DFT results

Calculations on rhombohedral Zn5S2Se2Te in No. 160 with GGA-PBEsol yield a volume of 22.2 Å³ per atom.

With PET-MAD-S 1.6 (machine-learned potential), we obtain for hexagonal tantalum digermanide (TaGe2) in No. 180 a volume of 15.9 Å³ per atom. In experiments on it, the volume is 15.79 Å³/atom (diffraction).

Calculations on face-centered cubic nickel with GGA-PBEsol yield a volume of 10.4 Å³ per atom. Experiment gives it a volume of 10.94 Å³/atom (diffraction).

With GGA-PBE, we obtain for A15 V3Ga in Pm-3n (+1.5% uniaxial strain along [001]) a volume of 13.8 Å³ per atom.

Calculations on orthorhombic Sn2CGe in No. 25 (under 3 GPa pressure) with GGA-PBEsol yield a volume of 20.4 Å³ per atom.

With GGA-PBE, we obtain for CsCl-type LaAg a volume of 28.1 Å³ per atom. As measured, it has a volume of 26.58 Å³/atom (diffraction).

With GGA-PBEsol, we obtain for SnGePb6 in P-42m a volume of 39.0 Å³ per atom.

Calculations on cubic AgCs2SbF6 in No. 225 with GGA-PBEsol yield a volume of 19.5 Å³ per atom.

Calculations on monoclinic Al4ZnMgO8 in No. 8 (under biaxial strain of +1.5% in the (001) plane) with rigid-ion Morse (force field) yield a volume of 9.7 Å³ per atom.

With GGA-PBEsol, we obtain for layered lithium niobite (under biaxial strain of +2% in the (11-20) plane) a volume of 9.7 Å³ per atom. Measurements on unstrained LiNbO2 (P63/mmc) find a volume of 9.66 Å³/atom (diffraction).

With vdW-DF-cx, we obtain for orthorhombic HgCdPBr in No. 25 (under 4 GPa pressure) a volume of 26.6 Å³ per atom.

Calculations on Sc3SnB in Pm-3m (at 6 GPa) with r²SCAN yield a volume of 19.0 Å³ per atom. Experimentally, Sc3SnB (Pm-3m) at ambient pressure has a volume of 19.10 Å³/atom (diffraction).